Within PBEsol, 4H-silicon carbide (pressurized to 6 GPa) (remark: without LO-TO splitting) is found to have a highest Γ-point phonon frequency of 935 1/cm. When SiC (3-layer polytype, F-43m) at ambient pressure is measured, the highest zone-centre phonon is 795 cm⁻¹ (Raman).

MgHgBi (F-43m) was studied in PBEsol (remark: without LO-TO splitting), where its highest Γ-point phonon frequency equals 133 1/cm.

Ba₂SrHf₃O₉ (P4/mmm) was studied in PBE (remark: without LO-TO splitting), where its highest Γ-point phonon frequency equals 752 1/cm.

Within rev-vdW-DF2, SrSnS₃ (R3m) (remark: without LO-TO splitting) is found to have a highest Γ-point phonon frequency of 273 1/cm.

ordered Ta₀.₅Nb₀.₅Si (Immm) was studied in PBEsol (remark: without LO-TO splitting), where its highest Γ-point phonon frequency equals 402 1/cm.

Within PBE, WMo2Si6 (C222) (+2% uniaxial strain along [100]) (remark: without LO-TO splitting) is found to have a highest Γ-point phonon frequency of 417 1/cm.

Within PET-OMat-S (machine-learned potential), Na2Ni3P2Cl2 (C2/c) (remark: without LO-TO splitting) is found to have a highest Γ-point phonon frequency of 424 1/cm.

YAgTe₂ (P-42₁m) was studied in PBEsol (remark: without LO-TO splitting), where its highest Γ-point phonon frequency equals 177 1/cm.